Task: estimate the r²SCAN result for NbCu2 (space group I4/mmm, no. 139).
Answer: minimum optical phonon frequency ω_min at the Γ point (imaginary modes negative) 157.9 cm⁻¹

Task: estimate the HSE06+D3 result for ordered Si0.5Ge0.5Cl2 (space group Pmn21, no. 31) (remark: without LO-TO splitting).
Answer: highest phonon wavenumber at q = 0 (without LO–TO splitting) 613 cm⁻¹

Q: What does r2SCAN0 give for RbBe4As3 (space group P4/mmm) (on the lattice of KBe4As3)?
A: The calculated lowest direct band-gap energy E_dir is 2.347 eV.

Q: What does GGA-PBEsol give for bct indium metal (uniaxial [110] strain of +0.8%)?
A: The cell volume per atom is 25.6 Å^3/atom.
Experimentally, unstrained In (I4/mmm) has a volume of 25.49 Å³/atom (diffraction).

Q: What does PET-OMAD-S (machine-learned potential) give for HfGe (space group Fm-3m, no. 225)?
A: The cell volume per atom is 19.3 Å^3/atom.

Task: estimate the rigid-ion Morse (force field) result for ordered Mg0.5Zn0.5GeO3 (space group R3, no. 146).
Answer: bulk modulus 189 GPa

Q: What does GGA-PBEsol give for aluminium(II) oxide (space group Immm, no. 71)?
A: The mean electronic dielectric constant ε∞ is 4.782 and the n∞ (orientational average) is 2.187.

Q: What does r²SCAN give for LiLuS2 (space group R-3m)?
A: The formation energy is -2.11 eV/atom.